crystal; space group; system; functional; remark; calculated smallest direct gap [eV]; lab value
In2Ga2Se3Te; P3m1; -; HSE06; -; 0.656; -
thallium gallium selenide TlGaSe₂; I4/mcm; -; PBEsol; -; 0.255; -
defect chalcopyrite CdGa₂Te₄; I4̄; -; HSE06@PBE; -; 1.862; -
Pb2ZrSnO6; R3m; at 7.5 GPa; TPSS; -; 2.962; -
HSnPSe₃; -; freestanding sheet; LDA; -; 1.520; -
rock-salt CsCl; -; -; LDA+SOC; -; 4.595; CsCl (Pm-3m): band gap 8.3 eV
Ge₃N₄; I4̄3d; at 15 GPa; rev-vdW-DF2; -; 2.674; -
ordered Sn₁.₅Ge₁.₅N₄; Pm; +2.25% biaxial strain in the (100) plane, other dimensions held; PBE; -; 0.253; -
sodium titanium molybdenum oxide Na₂TiMoO₆; R3; -; PBEsol; -; 2.044; -
ordered Si₀.₅Ge₀.₅; Ama2; +1.5% shear strain between [001] and [010]; LDA; -; 0.419; -
β-GeTe; -; -; WC; -; 0.206; -
TiSiO₄; F4̄3m; -; AM05; -; 4.272; -
tungsten sulfide WS₂; P6₃/mmc; -; r2SCAN; -; 1.923; smallest direct gap 1.97 eV (roughly, as the A exciton's energy, at an unstated temperature, by spectroscopic ellipsometry, on exfoliated multilayer flakes)
In₃Al₃P₄As₂; Cm; -0.8% biaxial strain in the (010) plane; HSE06@PBE; -; 2.211; -
Bi₂Sb₄Se₃Te₆; -; freestanding sheet; HSE06; -; 1.334; -
HfSSe; P3m1; -; PBE; -; 1.558; -
SrAl2ZrO6; R32; -; HSE06@PBE; -; 5.550; -
Ba₃Mg₂HgB₃O₉F₃; R3; -; PBE+D3; doubtful: the cell isn't fully relaxed; 2.806; -
cuprite Cu₂O; -; -; GW (G0W0 from PBEsol); -; 1.312; band gap 2.2 eV (cuprite)
ZnSiN₂; P3m1; at 3 GPa; HSE06; -; 1.936; -
Bi₂InSbTe₆; -; freestanding sheet, +0.5% biaxial strain in its plane; HSE03; -; 1.140; -
ZrPCl; P4̄m2; at 2 GPa; TPSS; -; 0.845; -
YSc3InN5; R3m; -; HSEsol; -; 2.391; -
calcite-type GaBO₃; -; -; r2SCAN; -; 4.504; -
MgSiTa₂O₈; P2; -; HSE06; -; 5.265; -
Ti3SiO8; P2/m; -2.4% biaxial strain in the (001) plane; HSE03; -; 2.862; -
2H-MoSSe; P63mc; at 1 GPa; rev-vdW-DF2; -; 1.571; -
MoSeTe; P6₃mc; -1% biaxial strain in the (0001) plane; PBE+D2; -; 1.322; -
SiCO₄; P6₃mc; -; PBE0@PBE; -; 8.318; -
SnGe₂SeTe₂; P3m1; -; LDA; -; 0.344; -
zirconium hydride ZrH₄; Cmcm; -; r²SCAN+rVV10; -; 1.935; -
PbGe₂SiO₈; Pmmm; -; HSE06; -; 1.734; -